Benchmark for NaCaBeSi2O6F (P212121)

Density. Calculations give 2.98 g/cm³ with DFT (r2SCAN). Measurements give 2.96 g/cm³ (leucophane, single crystal) and 3 g/cm³ (leucophanite).

Volume. Calculations give 11.31 Å³/atom with DFT (r2SCAN). In the lab it is 11.42 Å³/atom (diffraction) and 11.37 Å³/atom (diffraction).